First-principles data

crystal; space group; case; experimental value; theory; remark; result
Zr4N3; C2/m; -; -; PET-MAD-S 1.6 (machine-learned potential); -; "shear modulus (Hill average) 117.0 GPa; Young's modulus (Hill average) 289.8 GPa; Poisson's ratio (Hill average) 0.239; longitudinal speed of sound in a polycrystal 7.036 km/s; transverse speed of sound in a polycrystal 4.122 km/s; elastic Debye temperature 564.2 K"
MgMn2PbO6 (magnesium manganese lead oxide); #146; -; -; r²SCAN; -; formation energy -1.97 eV/atom
CoMoSe4; P2/c; -; -; PBEsol; -; "density 7.282 g/cm³; mean distance to the nearest neighbour 2.348 Å; lattice constant a 5.266 Å; lattice constant b 6.818 Å; lattice constant c 5.981 Å; β of the conventional cell 91.32 °"
ordered In0.375Ga0.5Al0.125N; #6; -; -; TASK; -; electron effective mass 0.17 m_e
YSc2In2N5 (yttrium scandium indium nitride); #15; -; -; r²SCAN; -; formation energy -1.24 eV/atom
Pd5PbAs (palladium lead arsenide); #123; -2.4% biaxial strain in the (001) plane; -; r2SCAN+rVV10; -; theoretical band gap 0.00 eV
Zr-Pd compound Zr2Pd7; #12; -; -; EAM (force field); without LO-TO splitting; highest zone-center phonon 285 cm-1
Sc4O3 (scandium oxide); #139; -; -; r²SCAN; -; "density 4.191 g/cm³; mean distance to the nearest neighbour 2.211 Å; lattice constant a 4.427 Å; lattice constant c 9.211 Å; mean distance from the Sc site to its first shell of neighbours 2.234 Å"
Sc-Fe-In compound Sc2FeIn; #123; -; -; HSE06; doubtful: it includes the strain energy of another functional's geometry; formation energy -0.14 eV/atom
Sc-Fe-Mn-Ni compound Sc3Fe2Mn6Ni; #166; -; -; PBEsol; -; "density of states within about 0.4 eV of the Fermi level 1.264 states/eV per atom; spin polarisation near the Fermi level -0.23 %; largest spin moment on one atom 1.626 μB"
B19 VPt; Pmma; +3.6% uniaxial strain along [100], other dimensions held; -; TM; doubtful: the average over energy may be far from the value at the Fermi level itself, and can even change the other way; density of states within about 0.2 eV of the Fermi level 1.055 states/eV per atom
Rh-Sn compound Rh5Sn3; #65; -; -; PBEsol; -; formation energy -0.42 eV/atom
MgCd2Hg2S5; R3m; at 2 GPa; -; revTPSS; -; theoretical band gap 0.63 eV
FeNi7B4; Cmm2; -; -; PET-OMat-S (machine-learned potential); -; lowest optical phonon at the zone centre (negative if imaginary) 109.2 cm⁻¹
hexagonal ZnS; -; -; volume = 19.81 Å³/atom (diffraction); LDA; -; volume 18.5 Å³/atom
HfW3C2N2; #166; -; -; PBEsol; -; volume 10.6 Å³/atom